r2SCAN meta-GGA gives orthorhombic Nb3In (Cmmm) a volume of 18.9 Å³ per atom. Measurements on Nb3In (Pm-3n) find a volume of 18.64 Å³/atom (diffraction). HSE06 hybrid DFT gives zircon-type hafnium orthosilicate (+1% biaxial strain in the (110) plane) (remark: without LO-TO splitting) a top optical phonon of 1015 cm⁻¹. In the lab, unstrained HfSiO4 (I41/amd) shows a highest zone-centre phonon of 1018 cm⁻¹ (Raman spectroscopy). HSE06 hybrid DFT gives rhombohedral Zr2CO (R-3m) (+0.5% uniaxial strain along [0001]) a volume of 12.5 Å³ per atom. HSE06 hybrid DFT gives tetragonal YPd5Ge (P4/mmm) a density of states within about 0.2 eV of the Fermi level of 0.127 states/eV per atom. r2SCAN meta-GGA predicts that MnCoPtNi (Pmmm) (-1.5% biaxial strain in the (001) plane) (remark: without LO-TO splitting) has a top optical phonon of 278 cm⁻¹. r2SCAN meta-GGA predicts that Mg3HgO4 (Cmmm) has a density of 6.525 g/cm³, a mean distance to the nearest neighbour of 2.138 Å, a lattice constant a of 6.297 Å, a lattice constant b of 8.806 Å, a lattice constant c of 3.098 Å and a mean distance from the Hg site to its 6 nearest neighbours of 2.347 Å. rVV10 predicts that monoclinic ordered InSe0.25S0.75 (Cm) (+0.5% biaxial strain in the (100) plane) has an energy relative to the unstrained cell of 0.337 meV/atom and a mean in-plane stress, positive in tension of 0.376 GPa. r2SCAN meta-GGA predicts that tetragonal HfCoGe2 (P4/nmm) (+1.5% biaxial strain in the (110) plane) has a lowest optical phonon at the zone centre (negative if imaginary) of 91.57 cm⁻¹. r2SCAN meta-GGA gives GaBP2 (Cm) a calculated band gap of 1.21 eV. AM05 gives cubic Cs2NaZnF6 (Fm-3m) (remark: doubtful: the average over energy may be far from the value at the Fermi level itself, and can even change the other way) a density of states within about 0.2 eV of the Fermi level of 0.961 states/eV per atom. PET-OMat-S (machine-learned potential) gives LaYNiCu (Amm2) a bulk modulus of 59 GPa. PET-MAD-S 1.6 (machine-learned potential) gives trigonal In2Al2PSb3 (P3m1) (remark: without LO-TO splitting) a top optical phonon of 404 cm⁻¹. r2SCAN+rVV10 predicts that trigonal Hf2PtSe4Te2 (P3m1) has an energy of formation of -1.06 eV per atom. rev-vdW-DF2 gives MgAu3B (Amm2) a density of states within about 0.2 eV of the Fermi level of 0.344 states/eV per atom. HSE12s+SOC predicts that trigonal SrCaAg2Ga2 (P-3m1) has a lowest optical phonon at the zone centre (negative if imaginary) of 62.63 cm⁻¹. r2SCAN meta-GGA predicts that tetragonal Ti3Mo2Pt (P4/mmm) (at 4 GPa) has a density of states within about 0.2 eV of the Fermi level of 0.947 states/eV per atom.